First-principles data

formula & space group & system & theory & remark & result & experiment \\
\hline
Ge$_{2}$N$_{4}$Si & I$\bar{4}$2d, No. 122 & $\mathrm{Si_{Ge}}^{×}$, 28-atom cell, μ$_{i}$ = μ$_{i}$(pure element) & PET-OMat-S (machine-learned potential) & - & formation energy -2.30 eV & - \\
ClPW & - & $\mathrm{P_{Cl}}^{×}$ in a sheet, 36-atom cell, μ$_{i}$ = μ$_{i}$(pure element) & LDA & doubtful: it includes the strain energy of another functional's geometry & formation energy 1.74 eV & - \\
GeSi$_{2}$ & C2/m, No. 12 & (100) surface, H-capped slab of thickness 17.5 Å & MS2 & - & ionization potential 4.87 eV & - \\
GeSi$_{2}$Sn & P3m1, No. 156 & (11$\bar{2}$0) surface, H-capped slab of thickness 6.2 Å & PBE & - & surface energy relative to the bulk and H2 molecules 0.167 J/m² & - \\
Sr$_{2}$CuO$_{3}$ (distrontium cuprate) & Immm, No. 71 & (010) surface, d$_{slab}$ = 5.9 Å & PBEsol & - & surface energy 1.16 J/m² & - \\
CdIn$_{4}$MgO$_{8}$ & F$\bar{4}$3m, No. 216 & - & r2SCAN & - & mean electron effective mass 0.24 electron masses & - \\
simple cubic germanium & Pm$\bar{3}$m, No. 221 & (111) surface, d$_{slab}$ = 9.2 Å & PBE & - & calculated band gap 0.00 eV & - \\
Mg$_{3}$O$_{4}$Zn & P4/mmm, No. 123 & - & PBEsol & - & calculated smallest direct gap 3.500 eV & - \\
In$_{2}$SSe & Cm, No. 8 & ultrathin sheet, layer count 1 & PBE+D3(BJ) & doubtful & hole mass (harmonic mean over directions) 3.810 m_e & - \\
MgSe$_{4}$Zn$_{3}$ & Pm$\bar{3}$m, No. 221 & - & PBE & doubtful: the cell and its end members may not have kept one structure & energy of mixing from MgSe and ZnSe in the Fm-3m structure 8.868 meV/atom & - \\
AlAs (aluminum arsenide) & - & (10$\bar{1}$0) thin film, ca. 14 Å thick & HSE06 & - & ionization potential 5.81 eV & - \\
NiAl (nickel monoaluminide) & - & (11$\bar{2}$0) thin film, slab thickness ca. 8 Å, Miller indices {110} referred to the underlying cubic lattice & PBE & - & lattice constant a 4.209 Å; lattice constant b 4.731 Å; mean distance to the nearest neighbour 2.455 Å; height between the outermost atoms 6.938 Å & - \\
Al$_{2}$InSb$_{3}$ & I$\bar{4}$m2, No. 119 & (100) surface, d$_{slab}$ = 11.1 Å & r2SCAN+D4 & - & electron affinity 4.13 eV & - \\
CdO & - & (110) film, about 14 Å thick & LDA & - & ionization potential 6.06 eV & - \\
SD-Li$_{2}$NO$_{2}$P & - & $\mathrm{C_{N}}$, C doping level: 25% & AM05 & - & net spin moment of the cell 1 μB; largest spin moment on one atom 0.656 μB & - \\
CaCdSSe & Pmm2, No. 25 & $\mathrm{Ga_{Cd}}$, Ga doping level: 25% & SCAN & doubtful & net spin moment of the cell 0.185 μB; largest spin moment on one atom 0.051 μB & - \\
CGe$_{3}$ & P3m1, No. 156 & $\mathrm{Si_{Ge}}$ (site 6 of 6), site fraction 1/24 & PET-MAD-S 1.6 (machine-learned potential) & - & substitution energy -0.18 eV & - \\
cubic Laves phase Rh$_{2}$Sr & - & - & r2SCAN & - & lattice constant a 7.703 Å & a = 7.707 Å (cubic Laves phase C15 (MgCu2 type), 300 K, powder XRD) \\
AsLi$_{2}$PZn$_{2}$ & P$\bar{4}$m2, No. 115 & - & PET-OMat-S (machine-learned potential) & - & highest zone-centre vibration of the computed cell 377.9 cm⁻¹; energy of mixing from LiZnP and LiZnAs in the F-43m structure 5.002 meV/atom & - \\
HfIn$_{2}$O$_{7}$Si & Cm, No. 8 & - & PBE & - & volume 14.0 Å³ per atom & - \\
LaLi$_{4}$Rb & P6/mmm, No. 191 & (11$\bar{2}$0) surface, d$_{slab}$ = 7.8 Å & PET-OMat-S (machine-learned potential) & - & surface energy 0.24 J/m² & - \\
hcp elemental silver & P6$_{3}$/mmc, No. 194 & - & SevenNet-l3i5 (machine-learned potential) & - & volume 18.1 Å³ per atom & volume = 17.81 Å³/atom (diffraction) \\
HfZr2N3 & P-3m1 & - & PBEsol & without LO-TO splitting & highest zone-center phonon frequency 531 cm⁻¹ & - \\
Pb$_{2}$ZrTiO$_{6}$ (PZT 50/50) & P4mm, No. 99 & - & MACE-MPA-0 (machine-learned potential) & - & volume 14.7 Å³ per atom & - \\
GaInS$_{2}$ & - & $\mathrm{Pb_{Ga}}$ in a sheet, site fraction 1/9 & PBEsol & doubtful & work function 5.20 eV & - \\
Cl$_{3}$Cs$_{2}$HgI$_{3}$Pd & Fmm2, No. 42 & - & PW91 & - & formation energy -1.20 eV per atom & - \\
double perovskite Ba$_{2}$NbO$_{6}$Sc & - & - & PBEsol & - & lattice constant a 8.199 Å & a = 8.234 Å (X-ray powder diffraction) \\
C$_{2}$Ge$_{5}$Si & P3m1, No. 156 & $\mathrm{As_{Ge}}$ (next to 3 Ge and 1 Si), site fraction 1/20 & PBEsol & - & lattice constant a 3.592 Å; lattice constant c 12.03 Å; mean distance from the doped site to its 4 nearest neighbours 2.388 Å; change in volume per atom 0.494 % & - \\
orthorhombic ReMo2TaS8 & Pmm2 & - & LDA & - & calculated widest gap near the Fermi level 0.583 eV; calculated gap between filled and empty levels 0.583 eV & - \\
RbAgC2N2 & R-3 & - & PET-OMat-S (machine-learned potential) & - & bulk modulus 10 GPa & - \\
Sb2STe2 & R3m & - & HSE06 & - & calculated smallest direct gap 0.666 eV & - \\
HgTe$_{6}$Zn$_{5}$ & Cm, No. 8 & (010) surface, d$_{slab}$ = 6.5 Å & SevenNet-0 (machine-learned potential) & - & surface energy 0.22 J/m² & - \\